compound & space group & system & theory & remark & result & measured \\
\hline
hexagonal MgHf$_4$N$_2$O & P$\bar{6}$m2 & - & r2SCAN & - & E$_f$ -1.58 eV per atom & - \\
AgGaS2 & P3m1 & +1.5% uniaxial strain along [11-20] & HISS & doubtful: the cells may differ in a second way, such as a distortion that only some of them made, so their differences needn't come from the stated change & m$_e$* 0.43 mₑ & - \\
triclinic AlAgSTe & P1 & P1 order with 58% unlike pairs & HSE06@PBE & - & calculated band gap 1.92 eV & - \\
monoclinic TaNiF$_6$ & C2/m & - & r2SCAN+rVV10 & doubtful: the gap is so narrow that the bands may be inverted & orientationally averaged effective hole mass (harmonic average) 2.996 mₑ & - \\
trigonal ordered MoSe$_{0.25}$Te$_{1.75}$ & P3m1 & -3.6% biaxial strain in the (0001) plane & rev-vdW-DF2 & - & volume 23.6 Å³/atom & - \\
EuNiSn3 & I4mm & -1.6% biaxial strain in the (001) plane & PBEsol & - & volume 22.8 Å³/atom & - \\
tetragonal TiPb$_2$SiO$_6$ & P4/mmm & - & TASK & - & orientationally averaged effective hole mass (harmonic average) 0.461 mₑ & - \\
orthorhombic Sn$_2$Pb$_5$S$_7$ & Immm & on the lattice of Pb5Sn2Se7 & PBEsol & - & calculated band gap 0.18 eV & - \\
tetragonal ordered Mg$_3$Ga$_{0.5}$Al$_{0.5}$ & P4/mmm & - & mBEEF & - & D(E) averaged from about 0.2 eV below to about 0.2 eV above E$_F$ 0.376 states/eV per atom & - \\
tetragonal BaSe$_2$Te & P$\bar{4}$2$_1$m & - & MACE-MPA-0 (machine-learned potential) & without LO-TO splitting & highest optical phonon frequency at Γ 194 cm⁻¹ & - \\
tetragonal CO$_2$ (carbon dioxide) & P4$_2$/mnm & - & r2SCAN+D3(BJ) & - & median of the optical transition energies 9.874 eV & - \\
hexagonal Ru$_7$Ni & P$\bar{6}$m2 & - & PET-OMAD-S (machine-learned potential) & - & volume 13.0 Å³/atom & - \\
cubic SnCoMn$_2$ & F$\bar{4}$3m & at 20 GPa & LAK & - & D(E) averaged from about 0.2 eV below to about 0.2 eV above E$_F$ 0.576 states/eV per atom; ⟨v$_F$⟩ 3.812 10⁵ m/s; electron spin polarization in an energy window around E$_F$ -48.13 %; maximum spin magnetic moment on a single atom 3.686 μ_B & - \\
CuMnO2 & P-1 & -2% biaxial strain in the (001) plane & SCAN & - & maximum spin magnetic moment on a single atom 3.637 μ_B & unstrained CuMnO2 (triclinic, magnetically ordered, P-1): ordered moment 3.05 μB (powder, for Mn, earlier neutron diffraction) \\
rhombohedral Y$_2$SiSe & R$\bar{3}$m & - & MACE-MPA-0 (machine-learned potential) & - & E$_f$ -1.33 eV per atom & - \\
Ta2TiSi3C6 & P3m1 & +3% biaxial strain in the (11-20) plane, other dimensions held & HSEsol & - & calculated band gap 0.00 eV & - \\
hexagonal SnTi$_2$ & P6$_3$/mmc & - & LDA & doubtful: the average over energy may be far from the value at the Fermi level itself, and can even change the other way & D(E) averaged from about 0.2 eV below to about 0.2 eV above E$_F$ 0.669 states/eV per atom & - \\
orthorhombic Fe$_2$ScY$_5$O$_2$ & Amm2 & - & MACE-MPA-0 (machine-learned potential) & - & G$_{VRH}$ 24.11 GPa; aggregate Young's modulus Y (VRH) 63.89 GPa; Poisson's ratio (Voigt–Reuss–Hill average) 0.325; polycrystalline P-wave velocity 4.197 km/s; isotropic aggregate V$_S$ 2.136 km/s; θ$_D$ from the mean sound velocity 263.0 K & - \\
tetragonal FeIrScB$_2$ & I$\bar{4}$m2 & - & PBEsol & without LO-TO splitting & highest optical phonon frequency at Γ 571 cm⁻¹ & - \\
C10H8BrN3O2 & P21/m & -2% biaxial strain in the (001) plane & EV93 & - & calculated smallest direct gap 2.449 eV & - \\
Sc2Si4O11 & P-1 & +1.6% uniaxial strain along [100] & r2SCAN+rVV10 & - & m$_e$* 1.41 mₑ & - \\
Sc3GeN2 & P63/mmc & at 3 GPa & PBEsol & - & D(E) averaged from about 0.4 eV below to about 0.4 eV above E$_F$ 0.200 states/eV per atom & - \\
orthorhombic CdLaCsS$_3$ & Cmcm & - & r2SCAN & - & volume 31.5 Å³/atom & - \\
infinite-layer NiSrO$_2$ & - & - & PBEsol & - & D(E) averaged from about 0.2 eV below to about 0.2 eV above E$_F$ 0.703 states/eV per atom; ⟨v$_F$⟩ 2.367 10⁵ m/s; electron spin polarization in an energy window around E$_F$ -59.41 %; G$_{VRH}$ 72.59 GPa; aggregate Young's modulus Y (VRH) 183.5 GPa; elastic tensor component C$_{11}$ 251.4 GPa & - \\
Si3GeC2 & Cmc21 & - & PBEsol & - & volume 13.2 Å³/atom & - \\
Nb6Ga2C & I4/mmm & - & LDA & - & volume 15.7 Å³/atom & - \\
hexagonal SbB$_2$N$_3$ & P6$_3$/m & - & r2SCAN+SOC & doubtful: it includes the strain energy of another functional's geometry & E$_f$ -0.15 eV per atom & - \\
cubic double perovskite TaPb$_2$ScO$_6$ & - & - & MACE-MPA-0+D3(BJ) (machine-learned potential) & - & volume 13.6 Å³/atom & - \\
Ruddlesden-Popper strontium orthotitanate & I4/mmm & - & PBEsol & - & static dielectric constant 59.2 & static permittivity 37 (ceramic, microwave frequency) \\
monoclinic AuAgS$_2$ & C2/m & +2.25% biaxial strain in the (010) plane, other dimensions held & LDA & - & D(E) averaged from about 0.2 eV below to about 0.2 eV above E$_F$ 0.115 states/eV per atom & - \\
monoclinic W$_2$Al$_2$O$_7$ & C2/m & - & HSE06 & doubtful: the cell's symmetry or starting geometry may have kept it from a lower structure & volume 10.9 Å³/atom & - \\
rhombohedral FePbIn$_2$Cl$_6$ & R$\bar{3}$ & -0.8% uniaxial strain along [11-20] & PBEsol & - & electron spin polarization in an energy window around E$_F$ -100 %; maximum spin magnetic moment on a single atom 3.413 μ_B & - \\